Simulation summary

Task: estimate the r2SCAN result for Sr2Ag3Ga (Fmmm).
Answer: volume 26.5 A^3/atom

Q: What does r2SCAN give for Sr2GaAl (P2_1/m)?
A: The volume is 32.5 A^3/atom.

Task: estimate the r2SCAN result for V2Cr6Mn (C2/m).
Answer: volume 13.0 A^3/atom

Task: estimate the r2SCAN result for Zr3GeN (Cmcm).
Answer: volume 16.9 A^3/atom

Q: What does r2SCAN give for MgAg6Sn (P4/mmm)?
A: The volume is 18.1 A^3/atom.

Task: estimate the r2SCAN result for RaTa2O6 (Pbam).
Answer: volume 14.2 A^3/atom

Task: estimate the r2SCAN+rVV10 result for PbPu2Cl8 (C2/m).
Answer: volume 30.4 A^3/atom

Q: What does r2SCAN give for NaBeZnAs2 (C2/m)?
A: The volume is 18.3 A^3/atom.

Q: What does r2SCAN+U give for cubic nickel iodine boracite (Ni3B7O13I)?
A: The volume is 9.1 A^3/atom.
As measured, Ni3B7O13I (F-43c) has a volume of 9.10 Å³/atom (diffraction).

Q: What does r2SCAN+rVV10 give for C12H15ClN2O2S (P-1)?
A: The volume is 9.4 A^3/atom.

Q: What does r2SCAN give for Mo2CoNi6 (C2/m)?
A: The volume is 11.5 A^3/atom.

Task: estimate the r2SCAN result for YHf2Ga2 (P4/mbm).
Answer: volume 20.6 A^3/atom